Calculated properties

r2SCAN meta-GGA gives Al1 Co3 Rh1 Ti3 (C222$_{1}$, orthorhombic) a net moment of 0.37 μB per atom.
optB88-vdW gives Pd1 Pt1 Si2 (P2$_{1}$/m, monoclinic) (-2% (100) biaxial strain) a density of states within about 0.2 eV of the Fermi level of 0.252 states/eV per atom, an energy relative to the unstrained cell of 9.595 meV/atom and a mean in-plane stress, positive in tension of -4.874 GPa.
r2SCAN meta-GGA predicts that α-boron (R$\bar{3}$m, rhombohedral) (+0.8% (11$\bar{2}$0) biaxial strain) has a volume of 7.3 Å³ per atom. In the lab, unstrained B (R-3m) shows a volume of 7.32 Å³/atom (diffraction).
DFT (PBEsol) gives Co1 Cu3 (P4/nmm, tetragonal) a density of 9.325 g/cm³, a mean distance to the nearest neighbour of 2.470 Å, a lattice constant a of 2.505 Å, a lattice constant c of 14.16 Å and a mean distance from the Cu site to its 12 nearest neighbours of 2.519 Å.
DFT (PBEsol) predicts that Gd1 K1 Te2 (R$\bar{3}$m, rhombohedral) (under uniaxial strain of +1.5% in the [1$\bar{1}$00] direction, other dimensions fixed) has a mean distance to the nearest neighbour of 3.195 Å, a shortest distance from Te to its first shell of neighbours of 3.097 Å and a longest distance from Te to its first shell of neighbours of 3.518 Å.
MACE-MPA-0 (machine-learned potential) gives Zr6MoCu (Pmmm) a bulk modulus of 102 GPa.
r2SCAN meta-GGA gives Cr3W2 (C2/m) an elastic Debye temperature of 448.5 K.
r2SCAN meta-GGA predicts that MnCo3 (P63/mmc) (-2% biaxial strain in the (0001) plane) (remark: doubtful) has an energy relative to the unstrained cell of 12.53 meV/atom and a mean in-plane stress, positive in tension of -8.774 GPa.
DFT (PBEsol) gives Ir5Cu (P4/mmm) a calculated band gap of 0.00 eV.
HSE06 hybrid DFT predicts that Ca1 Cd3 O4 (Cmmm, orthorhombic) has a volume of 13.3 Å³ per atom.
r²SCAN-L gives As5 Ga1 (Cc, monoclinic) (pressure: 4 GPa) a calculated band gap of 0.00 eV.
DFT (PBEsol) gives Hg1 Pd5 (P4/mmm, tetragonal) a calculated band gap of 0.00 eV.
PET-MAD-S 1.6 (machine-learned potential) gives SiGe3 (P3m1) (-1.5% biaxial strain in the (0001) plane) an energy relative to the unstrained cell of 5.255 meV/atom and a mean in-plane stress, positive in tension of -2.632 GPa.
DFT (PBEsol) predicts that Mo1 Re1 S2 Te2 (Imm2, orthorhombic) (+1.6% (001) biaxial strain) has a density of states within about 0.4 eV of the Fermi level of 0.432 states/eV per atom, an energy relative to the unstrained cell of 2.859 meV/atom and a mean in-plane stress, positive in tension of 1.011 GPa.
HSE06 hybrid DFT predicts that Ir4In3Pb3 (P2/m) has an energy of formation of -0.01 eV per atom.
rVV10 predicts that C$_{14}$H$_{4}$S$_{12}$ (P$\bar{1}$, triclinic) has a volume of 15.1 Å³ per atom. Experimentally, it has a volume of 15.67 Å³/atom (292 K, diffraction).
r2SCAN meta-GGA gives Ir1 Mn1 Mo1 Ta1 (P4$_{2}$/mmc, tetragonal) (remark: doubtful) a density of states within about 0.4 eV of the Fermi level of 0.490 states/eV per atom, a spin polarisation near the Fermi level of 51.96 %, a largest spin moment on one atom of 3.659 μB, an orbital moment of the most magnetic element of 0.057 μB and an energy relative to the F-43m order of -51.54 meV/atom.
r²SCAN+rVV10 predicts that C5FeSe5 (C2/c) has a mean distance from the Se site to its first shell of neighbours of 1.685 Å.
r2SCAN meta-GGA predicts that Cu1 Pd2 Sb1 (Immm, orthorhombic) has a volume of 15.7 Å³ per atom.
DFT-LDA predicts that Bi1 Ca1 P1 Sr2 (P4/mmm, tetragonal) has a lowest optical phonon at the zone centre (negative if imaginary) of -39.07 cm⁻¹.
HSE06 hybrid DFT predicts that HgS (mercury sulfide) (Pm$\bar{3}$m, cubic) has a calculated band gap of 0.00 eV. As measured, HgS (red HgS, P3121) has a band gap of 2.1 eV.
DFT (PBEsol) predicts that Cs2 F6 Pd1 (Fm$\bar{3}$m, cubic) (remark: doubtful) has a hole mass (harmonic mean over directions) of 5.580 m_e.
r²SCAN+rVV10 predicts that H2 La1 O4 Yb1 (Pm, monoclinic) (-1.6% (100) biaxial strain) has a volume of 11.4 Å³ per atom.
HLE17 predicts that La1 Li1 S2 (R$\bar{3}$m, rhombohedral) has a hole mass (harmonic mean over directions) of 1.631 m_e.